Calculated properties

Co3Y in R-3m, no. 166 by revTPSS (remark: the magnetic order is undecided) -> largest local moment 1.55 Bohr magnetons, μ_0M_s 0.75 T, modulus of the electron spin polarization P(E_F) 67 % [expt.: ordered moment 0.65 μB (for Co, 50 K, neutron powder diffraction), saturation moment per atom 0.38 μB (crystalline, average Co moment)]
ZnV3O4 in Pm-3m, (001) surface by r2SCAN meta-GGA -> specific surface energy 1.23 J/m2
Na2CoSn5 in C2 by r2SCAN meta-GGA -> largest local moment 1.62 Bohr magnetons, μ_0M_s 0.00 T, modulus of the electron spin polarization P(E_F) 0.00 %, energy gain of the FM state over the most stable alternative spin configuration -4.9 meV per magnetic atom
AgO4Zn3 in P42/mnm, no. 136 by r2SCAN meta-GGA -> net magnetization 0.00 μB per atom